Simulation summary

MoTe$_{4}$W, two-dimensional crystal, ε$_{biax}$ = +1% in plane
functional: HSE06@PBE
calculated direct band gap: 1.552 eV

Sn2GeSiO8 in Cmm2, -3% uniaxial strain along [001]
functional: SevenNet-0 (machine-learned potential)
strain energy E$_{s}$: 10.71 meV atom⁻¹
stress along the uniaxial loading direction (positive for tension): -10.95 GPa

ReSTe in R3m, -1% biaxial strain in the (0001) plane
functional: PBE+D3(BJ)
V/N: 19.7 Å3/atom
expt.: unstrained ReSTe (F-43m): volume 21.11 Å³/atom (296 K, diffraction)

Cd$_{6}$Se$_{5}$Te in Cm, +2.25% equibiaxial strain in (010), other strain components zero
functional: PBE0@PBE
calculated E$_{gap}$: 1.58 eV

Mn$_{2}$NbRu$_{4}$Ta in R$\bar{3}$m, -3% equibiaxial strain in (0001), other strain components zero
functional: DFT (PBE)
mean nearest-neighbour (NN) spacing: 2.610 Å
shortest Ru–X distance (X in the first shell): 2.608 Å
d$_{max}$ from Ru to its first coordination shell: 2.688 Å

Al$_{2}$AsSb in P$\bar{4}$m2
functional: DFT (PBEsol)
directionally averaged hole effective mass (harmonic mean): 0.168 m₀

Co$_{3}$Mn$_{2}$Pt$_{2}$ in I4/mmm
functional: DFT (PBE)
DOS within ~0.2 eV of E$_{F}$: 1.283 states/eV per atom
spin polarisation in the vicinity of the Fermi level: -33.68 %
largest atomic spin magnetic moment: 1.734 μ_B

Cd$_{8}$S$_{4}$Se$_{3}$Te in Pm, under uniaxial strain of +2% in the [001] direction, other dimensions fixed
functional: MACE-MPA-0+D3(BJ) (machine-learned potential)
strain energy E$_{s}$: 2.597 meV atom⁻¹
stress along the uniaxial loading direction (positive for tension): 1.487 GPa

NbO$_{4}$Ru in Cmmm
functional: DFT-LDA
net magnetic moment μ: 0.12 μ_B/atom

ScInBi2O6 in R3, +2.25% shear strain between [0001] and [11-20]
functional: DFT (PBE)
directionally averaged hole effective mass (harmonic mean): 4.299 m₀
strain energy E$_{s}$: 0.860 meV atom⁻¹
τ$_{shear}$: 0.848 GPa

C15 Ir$_{2}$Y in Fd$\bar{3}$m
functional: DFT (r2SCAN)
DOS within ~0.2 eV of E$_{F}$: 0.560 states/eV per atom

rocksalt LaS, at 1 GPa
functional: PET-OMAD-S (machine-learned potential)
V/N: 24.4 Å3/atom
expt.: LaS (Fm-3m) at ambient pressure: volume 25.08 Å³/atom (diffraction)

CoSO4 in Cmcm, +1.2% biaxial strain in the (100) plane
functional: DFT (PBE)
V/N: 11.8 Å3/atom
expt.: unstrained CoSO4 (Pnma): volume 11.45 Å³/atom (diffraction)

Mo$_{4}$SSe$_{7}$ in Cm, +2.4% equibiaxial strain in (100), other strain components zero
functional: GFN1-xTB (tight binding)
remark: doubtful: it relaxed to a cell whose proportions differ from the given one's by over 8%
electron band mass: 0.93 m₀

HfPtSe$_{4}$ in P2/m, -3.6% isotropic strain within the (100) plane
functional: PET-MAD-S 1.6+D3(BJ) (machine-learned potential)
strain energy E$_{s}$: 20.41 meV atom⁻¹
mean in-plane normal stress in the tension-positive convention: -4.180 GPa

WReS4 in P-6m2, hexagonal, at 4 GPa
functional: DFT (PBE)
DOS within ~0.2 eV of E$_{F}$: 0.527 states/eV per atom
largest atomic spin magnetic moment: 0.000 μ_B

SSeSn in P2$_{1}$/m
functional: MACE-MPA-0 (machine-learned potential)
remark: doubtful: it includes the strain energy of another functional's geometry
E$_{f}$: -0.35 eV/atom

AgCu$_{2}$Ni in R3m
functional: DFT (r2SCAN)
remark: doubtful: it includes the strain energy of another functional's geometry
E$_{f}$: 0.17 eV/atom

O$_{12}$Si$_{3}$Sn$_{2}$Ti in P2, -1% isotropic strain within the (100) plane
functional: DFT (PBEsol)
electron band mass: 0.82 m₀

BiFe$_{2}$O$_{6}$Ru in R3, at 2.5 GPa
functional: DFT (PBEsol)
remark: not the ground state
(V − V$_{0}$)/V$_{0}$: -3.047 %

Ag$_{2}$TmY in Fm$\bar{3}$m, -0.75% isotropic strain within the (111) plane
functional: PW91
DOS within ~0.2 eV of E$_{F}$: 3.505 states/eV per atom
average electron speed at the Fermi level: 1.069 10⁵ m/s
spin polarisation in the vicinity of the Fermi level: -81.50 %
largest atomic spin magnetic moment: 1.279 μ_B

SSe$_{3}$W$_{2}$, two-dimensional crystal, uniaxial strain ε$_{yy}$ = +1.6%, y in-plane and ⊥ shortest lattice vector
functional: DFT (r2SCAN)
in-plane transverse strain: -0.321 %

Cd$_{5}$HgS$_{5}$Se in P3m1
functional: DFT-LDA
remark: doubtful: it includes the strain energy of another functional's geometry
E$_{f}$: -0.59 eV/atom

CMoSiV in P3m1
functional: DFT (PBE)
DOS within ~0.2 eV of E$_{F}$: 0.752 states/eV per atom
average electron speed at the Fermi level: 2.479 10⁵ m/s

O$_{2}$Ti in P4$_{2}$/nmc, with the lattice vectors of HfO$_{2}$
functional: GW (G0W0@LDA)
calculated E$_{gap}$: 2.91 eV
expt.: unstrained O2Ti (phase not stated): band gap 3.2 eV (pure)

BiMnSn in Fmmm, -0.75% isotropic strain within the (010) plane
functional: WC
net magnetic moment μ: 1.01 μ_B/atom

FeCo2Ni in P4/mmm, +3.6% biaxial strain in the (001) plane, other dimensions held
functional: DFT (PBEsol)
mean nearest-neighbour (NN) spacing: 2.505 Å
shortest Fe–X distance (X in the first shell): 2.532 Å
d$_{max}$ from Fe to its first coordination shell: 2.538 Å

Co$_{2}$GeSi in P2$_{1}$, [010] axis strained uniaxially by -1%
functional: DFT (PBE)
strain energy E$_{s}$: 0.853 meV atom⁻¹
stress along the uniaxial loading direction (positive for tension): -2.319 GPa

Sr4Hf3O10 in I4/mmm
functional: SevenNet-0 (machine-learned potential)
bulk elastic modulus: 145 GPa

CHf$_{2}$NZr in R3m
functional: DFT (r2SCAN)
lattice parameter a: 3.274 Å
unit-cell edge length c: 23.77 Å
density ρ: 10.70 g/cc
mean nearest-neighbour (NN) spacing: 2.235 Å

Cs2Sn2Cl3Br3 in Cm
functional: MACE-MPA-0 (machine-learned potential)
G$_{VRH}$: 7.37 GPa
VRH Young's modulus: 18.43 GPa
polycrystalline Poisson's ratio ν (Hill average): 0.251
longitudinal sound speed in the polycrystalline material: 2.478 km/s
transverse sound velocity v$_{t}$ of the polycrystalline aggregate: 1.429 km/s
Debye temperature derived from elastic moduli: 139.2 K

ordered HgS0.25Se0.25Te0.5 in R3m, #160
functional: DFT (PBEsol)
density ρ: 7.865 g/cc
mean nearest-neighbour (NN) spacing: 2.673 Å
lattice parameter a: 4.433 Å
unit-cell edge length c: 43.49 Å
mean bond length between the Hg site and its 4 nearest neighbours: 2.720 Å